ScCmCl6 [C2] by r²SCAN+rVV10 → cell volume per atom 28.6 Å³ per atom
orthorhombic TaFeP (tantalum iron phosphide) [Pnma] by r²SCAN → interband part of Im ε(ω) at a photon energy of 3 eV 19, interband part of Im ε(ω) at a photon energy of 5 eV 11
BaCa2IrO5 [Immm] by r²SCAN → Ca quadrupolar coupling magnitude 1.25 MHz, highest zero-field quadrupole resonance frequency of the Ca nuclei 0.262 MHz
cubic Fr₂AgAmBr₆ (francium silver americium bromide) [Fm3̄m] by r²SCAN+rVV10 → valence-band separation E_v1 − E_v2 within the VBM spin channel 0.00 eV
rhombohedral Zn₂V₃O₈ (zinc vanadium oxide) [R3̄m] by r²SCAN+U → average Bader volume per Zn atom 10.5 Å³, average Bader volume per V atom 6.9 Å³, average Bader volume per O atom 12.4 Å³
CaMnSn [P4/nmm] by r²SCAN → compression modulus 48 GPa
SrFeZr2N4 [Cmcm] by r²SCAN → ρλ figure of merit along the worst transport axis 70.2 ×10⁻¹⁶ Ω m²
tetragonal SrIrPtGa₂ intermetallic [P4/nmm] by r²SCAN → cell volume per atom 19.4 Å³ per atom
triclinic Ni₄CuAl intermetallic [P1̄] by r²SCAN → DOS at E_F 0.80 per eV per atom
monoclinic Eu(SO₄)(OH) [P2₁/c] by r²SCAN → cell volume per atom 11.2 Å³ per atom [experimental value: volume = 11.01 Å³/atom (90 K, diffraction)]
rhombohedral Na₃Sc₃TiTe₈ (sodium scandium titanium telluride) [R3̄m] by r²SCAN+rVV10 → Sc quadrupolar coupling magnitude 3.60 MHz, highest zero-field quadrupole resonance frequency of the Sc nuclei 0.770 MHz, electric field gradient V_zz at Ti -0.85 ×10²¹ V/m², EFG asymmetry (Ti) 0.00, Ti quadrupolar coupling magnitude 5.08 MHz, highest zero-field quadrupole resonance frequency of the Ti nuclei 1.09 MHz
CaCo2GeSi [I4mm] by r²SCAN (remark: metallic, and in good metals electrons carry most of the heat) → electron thermal conductivity k_e at 300 K (WF law) 58 W/(m K), ratio of bulk modulus to shear modulus 1.39, v_l 6.27 km s⁻¹, shear wave velocity 3.80 km s⁻¹, Debye velocity 4.20 km s⁻¹, Debye temperature 503 K, minimal lattice thermal conductivity (k_min) 1.3 W/(m K)